Simulation summary

Task: estimate the LDA result for molybdic oxide (Cmcm, #63) (P = 4 GPa).
Answer: volume 11.1 Å³/atom
Experiment gives MoO3 (Pnma) at ambient pressure a volume of 12.69 Å³/atom (diffraction).

Task: estimate the GGA-PBE result for GaSbN2 (P3m1, #156).
Answer: volume 17.1 Å³/atom

Q: What does GGA-PBE give for ScHf2Nb (Pmm2) (-3% biaxial strain in the (001) plane)?
A: The volume is 20.9 Å³/atom.

Task: estimate the PBE+U result for Ag2CrSnO5 (P1).
Answer: volume 14.9 Å³/atom

Q: What does GGA-PBE give for ordered Cs0.5Rb0.5ScSe2 (C2/m, #12) (-1% uniaxial deformation along [001])?
A: The volume is 28.8 Å³/atom.

Q: What does rigid-ion Morse (force field) give for ordered Sn0.25Ge0.25Si0.5O2 (Pm, #6)?
A: The volume is 9.5 Å³/atom.

Q: What does AM05 give for Pb2SnTiS6 (Amm2, #38) (P = 4 GPa)?
A: The volume is 22.2 Å³/atom.

Task: estimate the GGA-PBEsol result for Au3Cu3Sn5Bi (P3m1) (+2.4% biaxial strain in the (0001) plane).
Answer: volume 21.5 Å³/atom

Task: estimate the PET-OMAD-S (machine-learned potential) result for CsCl-type LaZn (Pm-3m, #221) (under biaxial strain of -1% in the (111) plane).
Answer: volume 24.5 Å³/atom
As measured, unstrained LaZn (Pm-3m) has a volume of 26.37 Å³/atom (diffraction).

Q: What does PET-MAD-S 1.6 (machine-learned potential) give for ordered SnSi2.5Ge2.5C (R3m, #160) (+2% uniaxial deformation along [0001])?
A: The volume is 20.1 Å³/atom.

Task: estimate the GGA-PBE result for ordered GeS0.5Se0.5 (R-3m, #166).
Answer: volume 21.3 Å³/atom

Task: estimate the MACE-MPA-0 (machine-learned potential) result for MnFe3 (C2/m, #12).
Answer: volume 10.7 Å³/atom